DFT results

SevenNet-0+D3(BJ) (machine-learned potential) predicts that NaLi3O4 in P-1 (P-1 order with 56% unlike pairs) has a Debye temperature Θ_D from the average sound velocity of 479.7 K. PBEsol+SOC gives Hf2GeSi2 in P4/mbm a D(E) averaged from about 0.2 eV below to about 0.2 eV above E_F of 0.661 states/eV per atom. PET-OMat-S (machine-learned potential) predicts that Sn4Pb2S3Te3 in P3m1 has a softest optical mode frequency at q = 0 (negative if unstable) of -51.90 cm^-1. HSE06 predicts that PbSnCdSe3 in P21/m has a mean atomic volume of 31 Å³/atom. PBEsol+DMFT gives Hf3Mn4Al in R-3m a maximum dynamically screened moment of a d shell in the paramagnetic state of 2.257 Bohr magnetons and a maximum instantaneous local moment of a d shell of 2.810 Bohr magnetons. PET-OMat-S (machine-learned potential) predicts that In3Al2As3Sb2 in Imm2 has a G_Hill of 25.39 GPa, a Hill Young's modulus E_H of 64.90 GPa, a ν_H of 0.278, an empirically estimated Vickers hardness of 3.834 GPa, an isotropic aggregate V_P of 4.125 km s⁻¹ and a shear sound speed (polycrystalline) of 2.287 km s⁻¹. rev-vdW-DF2 gives Ga4SeS3 in P1 a mean atomic volume of 23 Å³/atom. PBEsol gives TaRu6Al5 in Cmmm a mean atomic volume of 14 Å³/atom. PBEsol gives TiGa2 in Cmmm (-1.2% uniaxial strain along [010]) a mean atomic volume of 15 Å³/atom. HSE06 predicts that Co6Sn5Al in Cmmm (spins ferromagnetic) (remark: doubtful: it relaxed to a cell whose proportions differ from the given one's by over 8%) has a magnetization M of 0.5 μB per atom. rVV10 predicts that C8H10N2Se6 in P1 has a density of 2.827 g/cc, a mean distance to the closest neighbouring atom of 1.300 Å, a lattice constant a of 6.020 Å, a b of 6.294 Å, a cell length c of 10.10 Å and a mean distance between the Se site and its first-shell neighbors of 1.743 Å. PET-MAD-S 1.6 (machine-learned potential) gives Sr2PdLiAs2 in P-6m2 (-1% uniaxial strain along [010]) an energy difference ΔE with respect to the unstrained lattice of 0.584 meV/atom and a uniaxial stress σ (positive in tension) of -0.759 GPa. HSE06 predicts that YAuOSe in Cmme has a mean atomic volume of 19 Å³/atom. r2SCAN+rVV10 predicts that PtPd2Te3Se3 in R3 has a calculated bandgap energy of 0.0 eV. SevenNet-l3i5 (machine-learned potential) predicts that PdAl6 in P4/mmm has a mean atomic volume of 17 Å³/atom. r²SCAN gives W2VO6 in P4_2/mnm an elastic modulus C13 of 179.5 GPa, an elastic modulus C33 of 390.5 GPa, an elastic modulus C44 of 129.8 GPa, a highest spin moment of any atom of 1.651 Bohr magnetons, a ν_H of 0.294 and an isotropic aggregate V_P of 7.045 km s⁻¹. rVV10 gives C4H11NO2Te in Pmn21 a compression modulus of 13 GPa. DD-r2SCANH gives CsRbSb2O5 in P1 (on the lattice of CsRbBi2O5) a calculated bandgap energy of 5.5 eV. PBEsol predicts that W6PtRh in P4/mmm (+2% uniaxial strain along [001]) has a mean atomic volume of 15 Å³/atom. HSE06+D3(BJ) predicts that C10H16N2O3Se4 in C2/c has an average electron effective mass of 4.65 m₀. PET-MAD-S 1.6 (machine-learned potential) predicts that Hg3MgS2Se2 in Cmm2 has a mean atomic volume of 27 Å³/atom. HSE06 predicts that SnSTe in F-43m has an isotropic aggregate V_P of 3.475 km s⁻¹, a shear sound speed (polycrystalline) of 1.992 km s⁻¹ and a Debye temperature Θ_D from the average sound velocity of 214.3 K. WC gives Cu2AuSn in P4/mmm a D(E) averaged from about 0.2 eV below to about 0.2 eV above E_F of 0.304 states/eV per atom and an average v_F of 10.43 10⁵ m/s. rev-vdW-DF2+SOC gives Cu2Sb-type MnAlGe in P4/nmm (+0.5% uniaxial strain along [100]) a calculated bandgap energy of 0.0 eV. As measured, unstrained MnAlGe (P4/nmm) has a band gap of 0 eV (metallic, no gap).